formula & space group & case & method & remark & result & measured \\
\hline
Ca3FeGaO6 & R-3c, no. 167 & - & PBE+U & - & maximum local spin moment 4.220 Bohr magnetons & - \\
Heusler TiFe2Sn & - & -2.4% biaxial strain in the (001) plane & vdW-DF-cx & - & theoretical Eg 0.0 eV & - \\
Mg3CdO4 & Pm-3m & -2% biaxial strain in the (001) plane & r2SCAN & - & strain-induced change in total energy 9.034 meV atom⁻¹; half-trace of the in-plane stress tensor (compression negative) -6.787 GPa & - \\
Hf2Zr2Si3Ge & Pm, no. 6 & -1.2% biaxial strain in the (001) plane & PBEsol & - & volume 17 A^3/atom & - \\
PbSi2Ge3 & C222, no. 21 & -3% biaxial strain in the (010) plane & PBEsol & - & average DOS within approximately ±0.4 eV of the Fermi level 0.090 states/eV per atom & - \\
Mg4Ni6O13 & Fmm2, no. 42 & - & PBE+U & - & maximum local spin moment 2.070 Bohr magnetons & - \\
ordered KCl0.8I0.2 & R-3m, no. 166 & at 4 GPa & vdW-DF-cx & - & volume 29 A^3/atom & - \\
MnFePtNi9 & P4mm, no. 99 & +3.6% shear strain between [110] and [001] & PBE & - & ⟨dNN⟩ 2.486 Å; d_min(Mn–first shell) 2.493 Å; longest Mn bond length in the first coordination shell 2.569 Å & - \\
Cu2GaAlS4 & I-4 & +2.25% biaxial strain in the (001) plane, other dimensions held & vdW-DF2 & - & directionally averaged hole effective mass (harmonic mean) 0.500 m_0; strain-induced change in total energy 8.670 meV atom⁻¹; half-trace of the in-plane stress tensor (compression negative) 2.771 GPa & - \\
MgCdZn2O4 & P4mm, no. 99 & - & r²SCAN+rVV10 & - & formation energy -1.5 eV atom⁻¹ & - \\
MgPbO2 & - & ultrathin sheet, -3% biaxial strain in its plane & PBE0@PBE & doubtful & conduction band minimum below the vacuum level 0.8 eV & - \\
VO2(B) & C2/m, no. 12 & +1.6% biaxial strain in the (001) plane & PBE & - & volume 12 A^3/atom & unstrained VO2 (C2/m): volume 11.42 Å³/atom (diffraction) \\
ZrWO5 & I4mm, no. 107 & at 15 GPa & MACE-MPA-0 (machine-learned potential) & - & volume 17 A^3/atom & - \\
ordered Ga0.5Al0.5As & P3m1, no. 156 & P3m1 order with 50% unlike pairs & GFN1-xTB (tight binding) & - & volume 23 A^3/atom & - \\
Sc2SeTe2 & - & ultrathin sheet & PBE & - & length of lattice vector a 4.014 Å; ⟨dNN⟩ 2.842 Å; thickness excluding van der Waals radii 6.679 Å & - \\
LaRhSi3 & I4mm, no. 107 & - & r2SCAN & - & volume 18 A^3/atom & - \\
Ag2Se & Cmce, no. 64 & - & TPSS & - & average DOS within approximately ±0.2 eV of the Fermi level 0.063 states/eV per atom & - \\
TiS2 & P-3m1 & +1.2% biaxial strain in the (0001) plane & PBE+D3(BJ) & - & relative change in the (0001) interplanar spacing -0.484 % & - \\
Pb2GaSbO6 & P4/mmm, no. 123 & -2% biaxial strain in the (100) plane & PET-OMAD-S (machine-learned potential) & - & volume 12 A^3/atom & - \\
Ag4In4Se7S & R3m & - & PBE+D3(BJ) & - & theoretical Eg 0.0 eV & - \\
InYAl2N4 & P-42m, no. 111 & - & PBEsol & - & volume 13 A^3/atom & - \\
sphalerite (ZnS) & - & +0.8% uniaxial strain along [001] & PBEsol & - & directionally averaged hole effective mass (harmonic mean) 0.354 m_0; strain-induced change in total energy 0.172 meV atom⁻¹; uniaxial normal stress (compression negative) 0.472 GPa & unstrained ZnS (zincblende, F-43m): hole mass 0.59 m_e (300 K) \\
GeSn2N4 & P21/m, no. 11 & -1.5% uniaxial strain along [001] & PBEsol & - & me* 0.13 m_0 & - \\
B1 TiC & - & +3% biaxial strain in the (111) plane & r2SCAN & - & Fermi-level density of states 0.141 states/eV per atom; strain-induced change in total energy 30.31 meV atom⁻¹; half-trace of the in-plane stress tensor (compression negative) 15.45 GPa & - \\